CdPtSn2O6 (space group Cmmm, orthorhombic), +1.5% uniaxial strain along [001]
functional: BLYP
atomic volume: 14.0 Å3/atom

FeCoNi2 (space group P4/mmm, tetragonal), +2% biaxial strain in the (001) plane
functional: DFT-LDA
atomic volume: 10.4 Å3/atom

RbK2LaBr6 (space group R3), -1% biaxial strain in the (0001) plane
functional: DFT-LDA
atomic volume: 37.2 Å3/atom

chalcopyrite silver aluminium sulfide
functional: DFT-LDA
atomic volume: 20.1 Å3/atom
observed: volume = 20.80 Å³/atom (diffraction)

PdNiSn4 (space group P4/mmm, tetragonal)
functional: GGA-PBEsol
atomic volume: 21.1 Å3/atom

In4AlP5 (space group R3m, rhombohedral)
functional: r²SCAN
atomic volume: 24.7 Å3/atom

Mg2Y2LuIn (space group P-3m1, trigonal), +0.75% biaxial strain in the (0001) plane
functional: r²SCAN
atomic volume: 26.7 Å3/atom

Ba2HfZrO6 (space group Fm-3m, cubic), at 20 GPa
functional: r²SCAN
atomic volume: 13.3 Å3/atom